Task: estimate the r2SCAN result for LuThSi2 (C2/c).
Answer: enthalpy of formation -0.71 eV atom⁻¹

Task: estimate the HSE06+D3 result for MoAs2S (P-1).
Answer: enthalpy of formation -0.42 eV atom⁻¹

Task: estimate the r2SCAN result for V10Re3Fe3Sb2 (I4/mmm).
Answer: enthalpy of formation -0.23 eV atom⁻¹

Task: estimate the r2SCAN result for Hf4Mo4Re3Cu (P3m1).
Answer: enthalpy of formation -0.22 eV atom⁻¹

Q: What does r2SCAN+rVV10 give for Ca4BiPO (P4/nmm) (spin polarization neglected)?
A: The enthalpy of formation is -1.84 eV atom⁻¹.

Task: estimate the r2SCAN result for La3Nb4C5 (Immm).
Answer: enthalpy of formation -0.43 eV atom⁻¹

Q: What does HSE06 give for NaSrWReO8 (I-4)?
A: The enthalpy of formation is -2.22 eV atom⁻¹.

Q: What does r2SCAN give for Pt4ZnGa4Si3 (P-43m)?
A: The enthalpy of formation is -0.55 eV atom⁻¹.

Q: What does HSE06 give for Pb3HfO8 (C2/c)?
A: The enthalpy of formation is -1.45 eV atom⁻¹.

Task: estimate the r2SCAN+rVV10 result for MgCd2Se2S (Cmc21).
Answer: enthalpy of formation -1.01 eV atom⁻¹

Task: estimate the r2SCAN result for Zr9C6As4 (R-3m).
Answer: enthalpy of formation -0.99 eV atom⁻¹

Task: estimate the HSE06+D3 result for WSbAsSe2 (Pca21).
Answer: enthalpy of formation -0.32 eV atom⁻¹

Task: estimate the HSE06 result for Cu7MgMo3O16(SO4) (Pm).
Answer: enthalpy of formation -1.39 eV atom⁻¹

Q: What does r2SCAN give for K3TeF (Pm-3m)?
A: The enthalpy of formation is -1.95 eV atom⁻¹.

Q: What does r2SCAN+rVV10 give for AuRhS2 (P63/mmc)?
A: The enthalpy of formation is -0.48 eV atom⁻¹.

Task: estimate the PBEsol result for Pt2Ti4N3 (P-3m1).
Answer: enthalpy of formation -1.52 eV atom⁻¹

Q: What does HSE06 give for Ba6Ca2ZnSe3O18 (P-3m1)?
A: The enthalpy of formation is -2.05 eV atom⁻¹.

Task: estimate the vdW-DF3-opt2 result for Si31P2Se31S32 (P1).
Answer: enthalpy of formation -0.48 eV atom⁻¹

Q: What does r2SCAN give for NaPd4 (I4/m)?
A: The enthalpy of formation is -0.01 eV atom⁻¹.

Task: estimate the r2SCAN result for La7In3O2 (I4/mmm).
Answer: enthalpy of formation -1.39 eV atom⁻¹

Task: estimate the vdW-DF-cx result for LiYSi (P4/nmm).
Answer: enthalpy of formation -0.60 eV atom⁻¹

Task: estimate the r2SCAN+rVV10 result for NiZr19Br19 (R-3).
Answer: enthalpy of formation -1.11 eV atom⁻¹

Q: What does r2SCAN give for K3Ir9In3Sn8 (R32)?
A: The enthalpy of formation is -0.21 eV atom⁻¹.

Q: What does r2SCAN+rVV10 give for Zr3Ru4Bi (Im-3m)?
A: The enthalpy of formation is -0.44 eV atom⁻¹.

As measured, Th3N4 (R-3m) has a formation enthalpy of -1315 kJ/mol (298.15 K, National Bureau of Standards evaluation of thermochemical measurements).
Task: estimate the r2SCAN result for Th3N4 (I-43d).
Answer: enthalpy of formation -1.73 eV atom⁻¹

Task: estimate the r2SCAN result for BeB2ON2 (Cmc21).
Answer: enthalpy of formation -1.72 eV atom⁻¹

Q: What does r2SCAN give for Sc3SeS2 (Immm)?
A: The enthalpy of formation is -2.00 eV atom⁻¹.

Task: estimate the r2SCAN result for ScAl2BO6 (Pnma).
Answer: enthalpy of formation -3.26 eV atom⁻¹

Experiment gives NaNbO3 (orthorhombic perovskite, Pbcm) a formation enthalpy of -1299 kJ/mol (powder, 298 K, oxide melt solution calorimetry with thermochemical cycle).
Task: estimate the HSE06+D3 result for N-phase NaNbO3.
Answer: enthalpy of formation -2.61 eV atom⁻¹

Task: estimate the r2SCAN+rVV10 result for Li5Ni8Cu3Bi8 (R-3m).
Answer: enthalpy of formation -0.07 eV atom⁻¹

Task: estimate the r2SCAN result for SrSiP2 (I-42d).
Answer: enthalpy of formation -0.83 eV atom⁻¹

Q: What does PBEsol give for Ti13C12Bi (P3m1)?
A: The enthalpy of formation is -0.85 eV atom⁻¹.